Simulation summary

compound; space group; system; functional; remark; result; measured
KCoO2; Cmme; +1% biaxial strain in the (001) plane; DFT (LDA); -; "a 5.267 Å; b lattice parameter 5.269 Å; c 7.662 Å; ρ_calc 4.062 g cm⁻³; average nearest-neighbor distance 2.018 Å; minimum first-shell distance around O 1.723 Å"; unstrained KCoO2 (tetragonal, P4/nmm): density = 3.65 g/cm³ (powder, directly measured, not X-ray density)
CdNiPd2; Pmm2; -; SevenNet-0 (machine-learned potential); without LO-TO splitting; highest Γ-point phonon frequency 203 cm-1; -
CuKN2V; P-4m2; -1% (001) biaxial strain; DFT (PBEsol); doubtful; net spin moment 0.14 μ_B/atom; -
AlO7ScSi2; C2; -; DFT (PBEsol); -; electron band mass 1.50 m_0; -
GaN5Sc2Y2; R3m; -2% (0001) biaxial strain; MS2; -; electron band mass 0.29 m_0; -
CHfSiSn; P3m1; -; rev-vdW-DF2; -; E_form 0.50 eV/atom; -
Re2S2SeTe; P3m1; -; LAK; doubtful: it includes the strain energy of another functional's geometry; E_form -0.07 eV/atom; -
cubic PbTiO3; Pm-3m; -; PET-OMat-S (machine-learned potential); -; atomic volume 12.5 Å3/atom; PbTiO3 (P4mm): volume = 12.62 Å³/atom (298 K, diffraction)
Cu4Ni3; C2/m; +1.5% uniaxial deformation along [010], cell otherwise fixed; PET-OMat-S (machine-learned potential); -; "E_strain 2.093 meV/atom; applied uniaxial stress (σ > 0 for tension) 3.846 GPa"; -
InS3Sc3Se3; R3m; -; PBE+D3(BJ); -; directionally averaged hole effective mass (harmonic mean) 0.642 m_0; -
rubidium auride (RbAu); Pm-3m; -; DFT (PBE); -; incompressibility 10 GPa; -
PbSi2; P3m1; -; DFT (PBEsol); -; atomic volume 25.4 Å3/atom; -
hafnium diselenide (HfSe2); P-3m1; lattice parameters set to HfS2 values; PBE+D3(BJ); -; "density of states within about 0.2 eV of the Fermi energy 0.117 states/eV per atom; VRH shear modulus G 44.29 GPa; VRH-averaged elastic modulus E 109.6 GPa; C11 145.7 GPa; C12 34.74 GPa; C13 34.83 GPa"; -
S4Se2Sn3; -; freestanding sheet, +1.5% in-plane uniaxial strain perpendicular to the shortest lattice vector; HSE06@PBE; -; calculated lowest direct band-gap energy E_dir 1.740 eV; -
BaPbTi2O6; Amm2; +1.6% uniaxial strain along [001]; DFT (PBEsol); -; atomic volume 12.7 Å3/atom; -
hexagonal lutetia; -; -; DFT (PBEsol); without LO-TO splitting; highest Γ-point phonon frequency 533 cm-1; Lu2O3 (Ia-3): highest zone-centre phonon = 612 cm⁻¹ (Raman)